Calculated properties

NiAs-type RhBi; WC; lowest optical phonon frequency at Γ (imaginary shown as negative) 102.2 1/cm
ordered Mg0.75Cd0.25Te (space group P-43m), uniaxial strain ε = -1.5% along [111]; r2SCAN; lowest optical phonon frequency at Γ (imaginary shown as negative) 45.19 1/cm; κ_l,avg (300 K) 7.261 W/m-K; κ_lat ⊥ c at 300 K 7.309 W/m-K; κ_L along the c axis at 300 K 7.164 W/m-K; κ_l,avg (300 K, no isotope scattering) 7.471 W/m-K
KInP2S6 (space group Imm2); PBEsol; ε_∞ (isotropic average) 6.066; directionally averaged long-wavelength refractive index 2.463
ZrZnAl2 (space group P4/mmm); HSE06; DOS within ~0.2 eV of E_F 0.197 states/eV per atom; average Fermi velocity 10.22 10⁵ m/s
KAg2PSe4 (space group I-42m); r2SCAN; electron effective mass m* 0.19 m_0
Ba2ZnCu (space group P4/mmm), lattice parameters set to Ba2AuCu values; r2SCAN; ρ_0 × λ (∥ c) 11.73 10⁻¹⁶ Ω m²
CaYCuAl (space group F-43m); HSEsol; computed band gap 0.00 eV
Nb2Se (space group P4/nmm); r²SCAN+D3(BJ); unit cell dimension a 3.379 Å; length of lattice vector c 9.883 Å; crystal density 7.795 g cm⁻³; average nearest-neighbor distance ⟨d_NN⟩ 2.712 Å; average distance from Se to its 5 nearest neighbors 2.689 Å
ScAgSe2 (space group R3m); r2SCAN (remark: without LO-TO splitting); highest Γ-point phonon frequency 280 1/cm
ScIn3O6 (space group R3); SevenNet-0 (machine-learned potential); E_form -2.07 eV/atom
ZnAgVO4 (space group I-4); PBEsol; computed band gap 1.89 eV
AgSn2 (space group Fm-3m); PBEsol (remark: without LO-TO splitting); highest Γ-point phonon frequency 120 1/cm
ordered TiTaSi0.25Ge0.75 (space group Amm2); r2SCAN (remark: without LO-TO splitting); highest Γ-point phonon frequency 368 1/cm
BaRh2Sn (space group R-3m), uniaxial strain ε = +0.75% along [0001]; HSE06; mean atomic volume 24.8 Å^3/atom
BaCaIn2Al2Te8 (space group P422); r²SCAN+D4; ε_∞ (isotropic average) 7.517; directionally averaged long-wavelength refractive index 2.742
VMoSi3Ge (space group Cm); PBEsol+DMFT; largest long-lived d-shell local moment in the paramagnetic state 0.221 Bohr magnetons; largest instantaneous d-shell magnetic moment 1.838 Bohr magnetons; quasiparticle mass enhancement factor m*/m_b 1.189
NbCoPdSi2 (space group I-4m2); WC (remark: doubtful: it includes the strain energy of another functional's geometry); E_form -0.49 eV/atom
CSi3 (space group P3m1); r2SCAN (remark: without LO-TO splitting); highest Γ-point phonon frequency 765 1/cm
Rb2NaLiBr4 (space group P4mm); HSE06; computed band gap 4.62 eV
spinel Ni2GeO4; rigid-ion Morse (force field) (remark: without LO-TO splitting); highest Γ-point phonon frequency 890 1/cm
Fr2CuAgTiS4 (space group C222), uniaxial strain ε = +2% along [010]; HSE06; computed lowest direct band-gap energy E_dir 3.107 eV
pyrite-type PdSe2, +0.75% (001) biaxial strain; PBEsol; computed band gap 0.00 eV [observed: unstrained PdSe2 (layered pentagonal, Pbca): band gap = 0.49 eV (300 K, photoconductor spectral response)]
MgSnO3 (space group P21/m), +3% (001) biaxial strain; optB88-vdW; strain energy 9.336 meV per atom; average in-plane stress (tensile positive) 3.668 GPa
Ga3B2Bi5 (space group I-4m2); r2SCAN; crystal density 7.747 g cm⁻³; average nearest-neighbor distance ⟨d_NN⟩ 2.569 Å; unit cell dimension a 4.228 Å; length of lattice vector c 30.59 Å; mean distance between the boron site and the 4 closest atoms 2.486 Å